Simulation summary

When Si2CGe (11-20) (R3m, #160) (3.6 Å thick film) is calculated with PBE+D3, the conduction band minimum below the vacuum level is 4.13 eV.

When CaMg2Bi2 (11-20) (P-3m1, #164) (7.1 Å thick film) is calculated with HSE06@PBE, the conduction band minimum below the vacuum level is 3.56 eV.

We ran PBE0@PBE on a two-dimensional (2D) nanosheet of InGaSSe (R3m, #160) (number of layers: 1) and found that its conduction band minimum below the vacuum level is 3.88 eV.

When a two-dimensional (2D) nanosheet of 3R-molybdenum diselenide (R3m, #160) (number of layers: 4) is calculated with rev-vdW-DF2 (remark: doubtful), the conduction band minimum below the vacuum level is 4.22 eV.

We ran HSE06@PBE on rutile-type zirconia (100) (P4_2/mnm, #136) (9.8 Å thick film) and found that its conduction band minimum below the vacuum level is 2.90 eV. In experiments on ZrO2 (phase not stated), the electron affinity is 2.07 eV.

When the (100) surface of ThGeO4 (I41/amd) (10.9 Å film) is calculated with r2SCAN+D3(BJ), the conduction band minimum below the vacuum level is 2.90 eV.

We ran PBE0@PBE on tin disulfide (001) (Fd-3m, #227) (10.6 Å thick film) and found that its conduction band minimum below the vacuum level is 4.54 eV. Experimentally, SnS2 (2H polytype, hexagonal layered, P-3m1) has an electron affinity of 4.16 eV (single crystal, (001) face, 300 K, IPES and XPS secondary electron cut-off).

We ran HSE06@PBE on InGa2P3 (11-20) (P3m1, #156) (7.9 Å thick film) and found that its conduction band minimum below the vacuum level is 3.82 eV.

When AlInO3 (11-20) (R3c, #161) (7.7 Å thick film) is calculated with PBEsol, the conduction band minimum below the vacuum level is 4.85 eV.

When a sheet of Zr2SSe3 (Cm) (2 layers) is calculated with rev-vdW-DF2 (remark: doubtful), the conduction band minimum below the vacuum level is 5.42 eV.

We ran PBE+D3(BJ) on a two-dimensional (2D) nanosheet of MoSeTe (P-3m1, #164) (number of layers: 4) and found that its conduction band minimum below the vacuum level is 4.43 eV.

We ran PBE on cinnabar mercury telluride (10-10) (P3_121, #152) (10.9 Å thick film) and found that its conduction band minimum below the vacuum level is 4.23 eV. Experiment gives HgTe (F-43m) an electron affinity of 5.5 eV.